formula & symmetry & system & functional & remark & result & experiment \\
\hline
Fe2GeO4 & Fd-3m & - & HSEsol & - & lattice constant a 8.343 Å & a = 8.411 Å (spinel, normal spinel) \\
ThCr2Si2-type BaPd2As2 & - & - & vdW-DF2 & - & volume 24 Å³ per atom & - \\
BiSbTeSe2 & R3m, #160 & - & RPBE & it relaxed far from the starting structure & lattice constant a 4.257 Å; lattice constant c 36.793 Å & a = 4.16, c = 29.41 Å (powder XRD of crushed crystals) \\
PbBi2S4 & Pnma, #62 & - & revTPSS & - & lattice constant a 11.708 Å; lattice constant b 4.091 Å; lattice constant c 14.554 Å & a = 11.79, b = 14.59, c = 4.1 Å (orthorhombic galenobismutite, Pnam, Pnam setting, X-ray diffraction, on the paper's own axes) \\
α-Na2B4O7 & - & - & PBE+D3 & - & lattice constant a 6.552 Å; lattice constant b 8.619 Å; lattice constant c 10.498 Å; cell angle α 93.20 degrees; cell angle β 94.79 degrees; cell angle γ 90.65 degrees & - \\
chalcopyrite AgGaSe2 & I-42d & - & r2SCAN+D4 & - & elastic constant C33 68.1 GPa; elastic constant C44 17.7 GPa; elastic constant C66 27.0 GPa & C33 = 70.7 GPa (inelastic neutron scattering), C44 = 21.2 GPa (inelastic neutron scattering), C66 = 24.7 GPa (inelastic neutron scattering) \\
tetragonal TlSe & I4/mcm & - & HSE06+D3 & - & calculated least direct gap 0.91 eV & smallest direct gap = 0.99 eV (in the basal plane, polarised optical measurement) \\
LiEuPSe4 & Ama2, #40 & - & r2SCAN+rVV10 & in its own antiferromagnetic order & net magnetic moment 0.0 μB per atom & - \\
CoBr2 & P-3m1 & - & revTPSS & it relaxed far from the starting structure & formation energy -0.4 eV per atom & formation enthalpy = -52.8 kcal/mol (298 K) \\
BaMgF4 & Cmc21 & on the r2SCAN+D4 structure & r²SCAN & - & electronic permittivity 2.23 & - \\
NaH & Fm-3m & - & vdW-DF3-opt2 & - & volume 14 Å³ per atom & volume = 14.53 Å³/atom (diffraction) \\
BaFe2Se3 & Pnma & - & LAK & in its own antiferromagnetic order & net magnetic moment 0.0 μB per atom & - \\